First-principles data

With MS2, we obtain for MnPd2Sn (Fm-3m, cubic) a calculated band gap of 0.00 eV.
With HSE, we obtain for Hf2ZrGeO8 (Cmmm, orthorhombic) a calculated smallest direct gap of 4.166 eV.
With PET-OMat-S (machine-learned potential), we obtain for C4H14Cl2CoN2O6 (P21/c, monoclinic) a volume of 10.9 Å³ per atom. Experiment gives it a volume of 9.65 Å³/atom (293 K, diffraction).
Calculations on Hf4CB (I41md) (on the lattice of Hf4CN) with r²SCAN yield a mean distance to the nearest neighbour of 2.236 Å and a mean distance from the B site to its 6 nearest neighbours of 2.278 Å.
With rVV10, we obtain for C10H10Cl2HgN6O2 (P-1, triclinic) (at a pressure of 1.5 GPa) (remark: without LO-TO splitting) a highest zone-center phonon frequency of 3410 cm⁻¹.
Calculations on rock-salt thallium(I) chloride (ε_biax = +2% in the (110) plane) with HSE yield a lowest optical phonon at the zone centre (negative if imaginary) of 46.86 cm⁻¹.
Calculations on InAl4PSb4 (I-4, tetragonal) (at a pressure of 1 GPa) with HSE yield a calculated smallest direct gap of 2.081 eV.
With r²SCAN, we obtain for Cu4Al3 (R3, rhombohedral) a volume of 12.8 Å³ per atom.
With optB88-vdW, we obtain for MnCr3Pt12 (Im-3m, cubic) a net magnetic moment of 0.76 μB per atom.
With LDA (VWN), we obtain for zirconium germanate (Cmmm, orthorhombic) a hole mass (harmonic mean over directions) of 1.798 m_e.
With GGA-PBEsol, we obtain for CrRuIrGa (R3m, rhombohedral) (uniaxial strain ε = +1% along [1-100]) an energy relative to the unstrained cell of 1.431 meV/atom and a uniaxial stress, positive in tension of 3.417 GPa.
Calculations on Ta4CoW5 (P4/mmm, tetragonal) with PBEsol+DMFT yield a calculated band gap of 0.00 eV.
With SevenNet-0 (machine-learned potential), we obtain for IrNi2AgO6 (R3, rhombohedral) a lowest optical phonon at the zone centre (negative if imaginary) of 75.24 cm⁻¹.
Calculations on NdPd2Sn2 (I4/mmm, tetragonal) (uniaxial strain ε = -3% along [100]) with HLE17 yield a net magnetic moment of 0.87 μB per atom.
With GFN1-xTB (tight binding), we obtain for silicon carbide (P3m1, trigonal) a hole mass (harmonic mean over directions) of 0.940 m_e. Measurements on SiC (6H, P63mc) find a hole mass of 1 m_e (p-type, Hall measurements).
Calculations on BaSc2FeO6 (R-3, rhombohedral) with r2SCAN+SOC yield a net magnetic moment of 0.20 μB per atom.